We ran PBE on Ti<sub>2</sub>CSn MAX phase (P6<sub>3</sub>/mmc) ([11-20]–[1-100] shear strain: +1.5%) (remark: doubtful: the k-mesh, or the interpolation on it, may be too coarse) and found that its electronic DOS in a window of about ±0.2 eV centered on the Fermi energy is 0.486 states/eV per atom.
We ran r2SCAN on NbMo<sub>3</sub> (Cmmm) (uniaxial [010] strain of +2%, laterally clamped) and found that its electronic DOS in a window of about ±0.2 eV centered on the Fermi energy is 0.478 states/eV per atom, its ⟨v<sub>F</sub>⟩ is 7.339 10⁵ m/s, its energy relative to the unstrained structure is 6.840 meV/atom and its applied uniaxial stress (σ > 0 for tension) is 7.079 GPa.
We ran PBEsol on 1T-PtTe<sub>2</sub> and found that its electronic DOS in a window of about ±0.2 eV centered on the Fermi energy is 0.425 states/eV per atom.
We ran PBE on B20-type MnGe and found that its electronic DOS in a window of about ±0.2 eV centered on the Fermi energy is 0.395 states/eV per atom, its spin polarisation in the vicinity of the Fermi level is -33.40 % and its largest local spin magnetic moment μ<sub>spin</sub> is 2.312 μB. As measured, MnGe (P213) has an ordered moment of 1.81 μB (B20, for Mn, neutron powder diffraction).
When NbIr (P4/mmm) is calculated with rSCAN, the electronic DOS in a window of about ±0.2 eV centered on the Fermi energy is 0.778 states/eV per atom and the ⟨v<sub>F</sub>⟩ is 6.447 10⁵ m/s.
We ran SCAN on GaAlNAs (P3m1) and found that its electronic DOS in a window of about ±0.2 eV centered on the Fermi energy is 0.094 states/eV per atom.
When InB<sub>2</sub>P<sub>3</sub> (P3m1) is calculated with PBEsol, the electronic DOS in a window of about ±0.2 eV centered on the Fermi energy is 0.230 states/eV per atom.
We ran PBEsol on RuPdNi<sub>2</sub>Ge<sub>4</sub> (Pm) (under biaxial strain of +0.5% in the (001) plane) and found that its electronic DOS in a window of about ±0.2 eV centered on the Fermi energy is 0.350 states/eV per atom, its energy relative to the unstrained structure is 0.466 meV/atom and its average of the two in-plane principal stresses (tension taken as positive) is 1.163 GPa.